Calculated properties

## InGa3AlBP6 (P1), As substituting for P (site 5 of 6), 1 in 24
PBEsol results
calculated widest gap near the Fermi level: 1.048 eV
calculated gap between filled and empty levels: 1.048 eV

## Hf2ZrMoO8 (Amm2), neutral O vacancy (site 3 of 6), 24-atom cell
PBE0@PBE results
remark: doubtful
calculated widest gap near the Fermi level: 2.850 eV

## zinc-blende ZnS (F-43m)
RPBE results
calculated widest gap near the Fermi level: 2.372 eV
calculated gap between filled and empty levels: 2.372 eV
experimental value: band gap = 3.54 eV (β, 300 K)

## Ga2AlN3 (P63mc)
HSE06@PBE results
calculated widest gap near the Fermi level: 3.590 eV
calculated gap between filled and empty levels: 3.590 eV
experimental value: Ga2AlN3 (alloy, P63mc): band gap = 4.09 eV (film, photoluminescence peak)

## Sn2SSe3 (P3m1)
PBE+D2 results
calculated widest gap near the Fermi level: 0.588 eV
calculated gap between filled and empty levels: 0.588 eV

## Ge3SSeTe (Cm)
HSEsol results
calculated widest gap near the Fermi level: 0.583 eV
calculated gap between filled and empty levels: 0.583 eV

## Zr2Sn2S5Se3 (Cm)
r2SCAN results
calculated widest gap near the Fermi level: 0.291 eV
calculated gap between filled and empty levels: 0.291 eV

## MgCdZn2O4 (P3m1)
HSE06@PBE results
calculated widest gap near the Fermi level: 1.940 eV
calculated gap between filled and empty levels: 1.940 eV

## wurtzite boron nitride, P substituting for N, 1 out of 18
r2SCAN results
calculated widest gap near the Fermi level: 4.647 eV
calculated gap between filled and empty levels: 4.647 eV
experimental value: undoped BN (phase not stated): band gap = 5.9 eV (298 K)

## Ta3NbO10 (Cm)
PBE0@PBE results
calculated widest gap near the Fermi level: 4.427 eV
calculated gap between filled and empty levels: 4.427 eV

## MgCdSn2P4 (I-4), In substituting for Cd, 1 out of 4
LDA results
calculated widest gap near the Fermi level: 0.671 eV
calculated gap between filled and empty levels: 0.000 eV

## HgZn5S3Se3 (P3m1), Al substituting for Zn (site 5 of 5), dopant: Al, 20%
HSE06 results
calculated widest gap near the Fermi level: 1.334 eV
calculated gap between filled and empty levels: 0.000 eV